{"compound": "HfCrP", "space_group": "P-62m", "method": "WC", "electronic density of states near the Fermi level (within about 0.4 eV) [states/eV per atom]": 0.657}
{"compound": "WSi2C3", "space_group": "P3m1, no. 156", "system": "neutral C monovacancy (next to 4 Si), periodic cell with 24 atoms", "method": "HSE06", "electronic density of states near the Fermi level (within about 0.4 eV) [states/eV per atom]": 0.238}
{"compound": "CoIn4", "space_group": "Pm-3m, no. 221", "method": "LAK", "electronic density of states near the Fermi level (within about 0.4 eV) [states/eV per atom]": 0.451}
{"compound": "TiCo6Si6", "space_group": "P-31m, no. 162", "method": "PBEsol", "electronic density of states near the Fermi level (within about 0.4 eV) [states/eV per atom]": 0.665, "spin polarization near the Fermi level [%]": -1.29, "largest atomic spin magnetic moment [Bohr magnetons]": 0.225}
{"compound": "Pd2Bi", "space_group": "Cmc21, no. 36", "method": "HSE06", "electronic density of states near the Fermi level (within about 0.4 eV) [states/eV per atom]": 0.273}
{"compound": "FeGe2", "space_group": "I4/mcm", "method": "r2SCAN", "electronic density of states near the Fermi level (within about 0.4 eV) [states/eV per atom]": 0.402, "spin polarization near the Fermi level [%]": -4.91, "largest atomic spin magnetic moment [Bohr magnetons]": 2.018, "lab value": "ordered moment = 1.2 μB (for Fe)"}
{"compound": "RuO2", "space_group": "Pa-3", "method": "r²SCAN-L", "electronic density of states near the Fermi level (within about 0.4 eV) [states/eV per atom]": 0.545}
{"compound": "CrZn4Ir4", "space_group": "Cm, no. 8", "method": "optB86b-vdW", "electronic density of states near the Fermi level (within about 0.4 eV) [states/eV per atom]": 0.745, "spin polarization near the Fermi level [%]": 36.46, "largest atomic spin magnetic moment [Bohr magnetons]": 1.828}